{"formula": "orthoferrite SmFeO3", "sg": "Pnma, orthorhombic", "xc": "r2SCAN", "remark": "4f levels left out", "calculated band gap [eV]": 1.7, "experiment": "optical gap 2.06 eV"}
{"formula": "marcasite-type RuSb2", "sg": "Pnnm", "xc": "rVV10", "calculated band gap [eV]": 0.1, "experiment": "band gap 0.29 eV (marcasite, single crystal, electrical resistivity)"}
{"formula": "vacancy-ordered double perovskite cesium hexabromotellurate", "xc": "r²SCAN, corrected for spin-orbit coupling", "calculated band gap [eV]": 2.1, "experiment": "optical gap 2.2 eV (optical)"}
{"formula": "RbBiGeS4", "sg": "P21/c", "case": "on the r2SCAN+rVV10 structure", "xc": "evGW0", "calculated band gap [eV]": 3.1, "experiment": "RbBiGeS4 (monoclinic): band gap 2.23 eV"}
{"formula": "thallium bismuth sulfide (TlBiS2)", "sg": "R-3m, rhombohedral", "xc": "HSE06+D3", "calculated band gap [eV]": 0.7, "experiment": "band gap 0.4 eV"}
{"formula": "corundum (aluminum oxide)", "xc": "r²SCAN0", "calculated band gap [eV]": 9.7, "experiment": "band gap 9.0 eV (sapphire, 300 K)"}
{"formula": "alpha-iron tetraphosphide", "xc": "MS2", "calculated band gap [eV]": 1.6, "experiment": "band gap 0.32 eV (monoclinic, 300 K, thermal gap, twice the resistivity activation energy, resistivity vs temperature)"}
{"formula": "nickel(II) sulfate (NiSO4)", "sg": "Cmcm, orthorhombic", "xc": "r²SCANh", "calculated band gap [eV]": 4.4}